Calculated properties

Calculations on Zr2Ir3Cd2 (R-3m) (+2.4% uniaxial strain along [1-100]) with r²SCAN yield a cell parameter along the c axis of 21.64 Å, a ρ_calc of 12.28 g/cm^3, a nearest-neighbor distance averaged over all atoms of 2.725 Å, a distance from iridium to the closest atom in its first coordination shell of 2.666 Å, a maximum first-shell bond length around iridium of 3.163 Å and an average strain perpendicular to the loading direction of -0.823 %. Calculations on AlTaO4 (aluminum orthotantalate) (Cmmm) with GGA-PBEsol (remark: without LO-TO splitting) yield a highest Γ-point phonon frequency of 841 cm⁻¹. With PET-OMAD-S (machine-learned potential), we obtain for Sc4P3S (Pm-3m) a G_Hill of 65.01 GPa, a Hill-averaged Young's modulus of 161.2 GPa, a highest Γ-point phonon frequency of the simulation cell of 343.5 cm⁻¹, a mixing enthalpy with respect to Fm-3m ScS and Fm-3m ScP of -46.81 meV atom⁻¹, a ν_VRH of 0.240 and a longitudinal acoustic velocity (polycrystalline average) of 7.313 km/s. Calculations on Cu2HgSiSe2Te2 (C2) with HSE yield a computed electronic band gap of 0.85 eV. Calculations on ordered Sn0.2Ge0.8S0.4Te0.6 (Cm) with optB86b-vdW yield a mean atomic volume of 25.5 A^3/atom. With r2SCAN+SOC, we obtain for Pd3In2 (P-3m1) a mean atomic volume of 18.8 A^3/atom. Calculations on Sn2Ge4SiC (Fmm2) with GGA-PBEsol yield a longitudinal acoustic velocity (polycrystalline average) of 5.042 km/s, a transverse acoustic velocity v_T in polycrystalline form of 2.928 km/s and a θ_D^el of 346.5 K. Calculations on MgCd2S2Se (Imm2) (at 3 GPa) with HSE yield a computed electronic band gap of 2.54 eV. With PET-OMat-S (machine-learned potential), we obtain for ordered CuAlTe1.5S0.5 (C2) (on the lattice of Cu2Ga2Te3S) (remark: without LO-TO splitting) a highest Γ-point phonon frequency of 359 cm⁻¹. Calculations on AuInTe4 (C2/m) (-3% biaxial strain in the (001) plane) with GGA-PBEsol (remark: without LO-TO splitting) yield a highest Γ-point phonon frequency of 162 cm⁻¹. With GGA-PBEsol, we obtain for Nb3In (Cmmm) an electron-phonon resistivity at 300 K of 26.4 μΩ cm. With r²SCAN, we obtain for Ba3TiS4O (R3m) an E_form of -2.33 eV per atom. With WC, we obtain for Ba2AgP (R3m) an E_form of -0.66 eV per atom. With GGA-PBEsol, we obtain for TiNbRuAl5 (P4/mmm) a min. optical phonon freq. at Γ (imag. as negative) of 69.71 cm⁻¹. Calculations on Cs2HfBr5I (I4mm) (-1% uniaxial strain along [110]) with GGA-PBEsol yield an energy relative to the unstrained structure of 0.133 meV atom⁻¹ and a uniaxial stress (+ tensile, − compressive) of -0.116 GPa. Calculations on MgSO4 (anhydrous magnesium sulfate) (Pmn2_1) with GGA-PBEsol yield an incompressibility of 78 GPa. In the lab, MgSO4 (Cmcm) shows a bulk modulus of 64.11 GPa (neutron powder diffraction to 6.4 GPa at room temperature). With GGA-PBEsol, we obtain for NaCO3 (R-3c) an E_form of -1.38 eV per atom. With HSE, we obtain for HfZrCrN3 (C2) a DOS near E_F (about ±0.4 eV) of 0.197 states/eV per atom, a spin polarization around the Fermi energy of -4.25 % and a max. atomic spin moment m_s of 2.963 μ_B. Calculations on SrCuSi3 (I4mm) with GGA-PBEsol yield a min. optical phonon freq. at Γ (imag. as negative) of 127.8 cm⁻¹, a phonon resistivity ρ_ph perpendicular to c at T = 300 K of 10.12 μΩ cm, a phonon contribution to the c-axis resistivity at 300 K of 51.07 μΩ cm, an electron-phonon coupling strength λ of 0.338 and a mean free path of electrons at 300 K of 14.02 nm. Calculations on Sr2Mn2OTe2F2 (I4/mmm) (on the lattice of Sr2Mn2OSe2F2) with r²SCAN yield a net magnetization of 0.00 μB/atom. Calculations on ZnSiSb2 (I-42d) with HSE yield a mean atomic volume of 27.6 A^3/atom. Calculations on ordered Ca2NCl0.5I0.5 (P-6m2) (at 2 GPa) with GGA-PBEsol (remark: without LO-TO splitting) yield a highest Γ-point phonon frequency of 499 cm⁻¹. With r²SCAN, we obtain for ordered Pd2In0.5Ga0.5Al2 (C2/m) (-3% uniaxial strain along [001]) a length of lattice vector a of 12.69 Å, a cell parameter along the b axis of 4.348 Å, a cell parameter along the c axis of 7.272 Å, a ρ_calc of 7.217 g/cm^3, a nearest-neighbor distance averaged over all atoms of 2.515 Å and a distance from gallium to the closest atom in its first coordination shell of 2.508 Å. With LDA (VWN), we obtain for Ti2CuGe (P4/mmm) (-0.5% biaxial strain in the (001) plane) a DOS near E_F (about ±0.2 eV) of 1.017 states/eV per atom and a mean carrier speed at the Fermi energy of 2.609 10⁵ m/s.